Calculated properties

Calculations on TiTaWAl5 (P4/mmm) with rSCAN yield a DOS within ~0.2 eV of EF of 0.484 states/eV per atom. Calculations on GeSi3 (P3m1) with DFT-PBEsol yield a Debye temperature derived from elastic moduli of 519.2 K. Calculations on wurtzite InN (P63mc) (-2.4% biaxial strain in the (0001) plane) with DFT-PBEsol yield a strain perpendicular to the (0001) plane of 1.873 %. With DFT-r2SCAN, we obtain for AlB2-type zirconium diboride a ρph(300 K) in the ab plane of 4.824 micro-ohm cm, a c-axis ρe-ph at 300 K of 5.900 micro-ohm cm, a dimensionless electron–phonon coupling λel-ph of 0.126 and an electronic MFP λe (T = 300 K) of 47.42 nm. In the lab, it shows a resistivity of 9.2 μΩ cm (AlB2 type, 293 K) and a resistivity of 9 μΩ cm. With RPBE, we obtain for CsCl-type MgTl a DOS within ~0.4 eV of EF of 0.426 states/eV per atom. Calculations on TaW2Mo (F-43m) with PET-OMAD-S (machine-learned potential) (remark: without LO-TO splitting) yield a highest Γ-point phonon frequency of 222 cm^-1. Calculations on Ti2RuAl (P3m1) with DFT-r2SCAN yield a density ρ of 5.904 g/cm³, an average nearest-neighbor distance of 2.635 Å, an a of 2.934 Å, a c lattice constant of 8.441 Å and a mean bond length between the Ru site and its 12 nearest neighbours of 2.755 Å. Calculations on cubic antiperovskite Ca3NBi with DFT-PBEsol yield an enthalpy of formation of -1.12 eV/atom. With HSE06+D3(BJ), we obtain for cubic boron arsenide (F-43m) (ε_biax = +1% in the (001) plane) a computed VBM–CBM gap of 1.63 eV. When unstrained BAs (zincblende, F-43m) is measured, the band gap is 1.83 eV (single crystal, UV-Vis transmission). Calculations on IrRhPt2 (P3m1) with PET-OMat-S (machine-learned potential) yield a bulk modulus of 257 GPa. Calculations on zinc blende boron phosphide (+0.5% [111] uniaxial strain) with TPSS yield an atomic volume of 11.8 Å3/atom. In the lab, unstrained BP (F-43m) shows a volume of 11.77 Å³/atom (diffraction). With Vashishta (force field), we obtain for zinc blende indium phosphide (ε_biax = -0.75% in the (111) plane) an atomic volume of 25.0 Å3/atom. As measured, unstrained InP (F-43m) has a volume of 25.27 Å³/atom (diffraction).